ordered Si0.5Ge0.5 (space group Imm2, orthorhombic), N_{Ge}, -1% (001) epitaxial strain ({100} in tetragonal indexing), dopant fraction 1/16 / optB86b-vdW (remark: doubtful: it includes the strain energy of another functional's geometry) / substitutional energy -0.08 eV
TiSi2 (titanium disilicide), film, in (001) orientation,, thickness ≈ 7 Å, V substituted for the outermost Si / DFT (PBEsol) / net magnetic moment μ 0.21 μB per atom
ordered Hf0.5Zr0.5O2 (space group Pc, monoclinic) / DFT (r2SCAN) / cell parameter a 5.069 angstrom / unit-cell parameter b 5.043 angstrom / c 5.253 angstrom
Sc2YN3 (space group Pmmm, orthorhombic) / WC / calculated band gap 0.00 eV
zinc-blende GaP (space group F-43m) / DFT (r2SCAN) / calculated lowest direct bandgap 2.502 eV; vs experiment: smallest direct gap 2.78 eV (zincblende, 300 K)
BiSbSe2Te (space group P2/m, monoclinic), 2D form, 2-layer stack / DFT-LDA / electron affinity 4.91 eV
AlTaO4 (aluminum tantalate) (space group P2/c, monoclinic), (0 0 1) surface, 4.9 Å thick / SCAN / electron affinity 3.96 eV
ZrSSe (space group R3m, rhombohedral) / LDA (VWN) (remark: doubtful) / N(E) within ~0.2 eV of E_F 0.190 states/eV per atom
alpha-tin monosulfide (space group Pnma, orthorhombic), 2D form, 2-layer stack / hybrid DFT (HSE06) / calculated band gap 1.71 eV; vs experiment: SnS (orthorhombic monolayer, Pnma): optical gap 1.4 eV (monolayer, UV-visible absorption)
alpha-molybdenum disilicide, (0 0 1) surface, 11.7 Å thick / DFT-LDA (remark: doubtful: it includes the strain energy of another functional's geometry) / surface energy 2.72 J/m^2
MoWS2Se2 (space group P3m1, trigonal), S_{W}^0, 24-atom supercell, elemental reference states / optB86b-vdW (remark: doubtful: it includes the strain energy of another functional's geometry) / energy of formation 5.52 eV
TiZrGe2Si2 (space group F222, orthorhombic) / DFT-LDA / N(E) within ~0.2 eV of E_F 0.354 states/eV per atom
tetragonal barium titanate / DFT (PBEsol) / calculated band gap 1.76 eV; vs experiment: band gap 3.2 eV (tetragonal)
Ni2Co3Y (space group Cmmm, orthorhombic) / DFT (r2SCAN) / N(E) within ~0.4 eV of E_F 0.898 states/eV per atom / spin polarization near E_F -67.63 % / largest on-site spin moment 1.742 μB
ordered NiGe0.5Si0.5 (space group Pmc2_1, orthorhombic) / DFT (r2SCAN) / N(E) within ~0.2 eV of E_F 0.263 states/eV per atom
Ta2NbCN2 (space group Amm2), (010) surface, 4.6 Å film / DFT (r2SCAN) / N(E) within ~0.2 eV of E_F 0.909 states/eV per atom
1T-CrTe2 (space group P-3m1), sheet, 2 layers / revPBE / calculated band gap 0.00 eV
GaIn2Te2Se (space group P3m1, trigonal) / DFT (r2SCAN) / cell parameter a 4.266 angstrom / c 10.37 angstrom
Cu4ICl3 (space group P-43m) / DFT (PBEsol) / bulk modulus B 57 GPa
BiAgPCl (space group R3m, rhombohedral) / PBEsol+D3 / lowest zone-centre optic mode frequency (negative when imaginary) 70.06 cm-1
Zr6C5N (space group P-31m, trigonal) / DFT (PBE) / N(E) within ~0.4 eV of E_F 0.264 states/eV per atom
MoW2S3Se3, P_{Se} (site 3 of 3) in a sheet, 11.1% P-doped / hybrid DFT (HSE06) / electron affinity 5.29 eV
FeRu (space group Pm-3m, cubic), (1 1 0) surface, 10.5 Å thick / CHGNet 0.3.0 (machine-learned potential) / surface energy 1.10 J/m^2
Al2GaAs3 (space group Imm2, orthorhombic) / DFT-LDA / calculated lowest direct bandgap 1.221 eV
ZrSnS4 (space group P3m1), Ga substituting for Sn, 1 in 4 / PBE+D3(BJ) (remark: doubtful) / total spin moment per cell 0.392 μB / largest on-site spin moment 0.031 μB
wurtzite magnesium telluride (space group P6_3mc, hexagonal) / HSE06@PBE / calculated band gap 3.28 eV; vs experiment: band gap 3.49 eV (β, wurtzite, direct)
hcp gold / DFT-LDA / average Fermi velocity 15.34 10⁵ m/s
Al4P2AsSb (space group Pm, monoclinic), Ge_{As}, 1-in-4 replacement / DFT (r2SCAN) (remark: doubtful) / substitutional energy 1.77 eV
NiWO4 (space group P2/c), (001) surface, 7.4 Å film / DFT (PBE) / mean NN distance 1.843 angstrom / film thickness measured between the outermost atomic centers 7.662 angstrom / shortest interatomic contact 1.721 angstrom
B2PAs (space group P-4m2, tetragonal), P_{i}^0, 32-atom supercell, elemental reference states / SevenNet-l3i5 (machine-learned potential) / energy of formation 3.54 eV
SiO2 (silica), film, in (0001) orientation,, thickness: approx. 9 Å / WC / electron affinity 4.75 eV
Si2Se3S (space group Cm) / RPBE+D3 (remark: doubtful: it includes the strain energy of another functional's geometry) / ΔE_f -0.51 eV per atom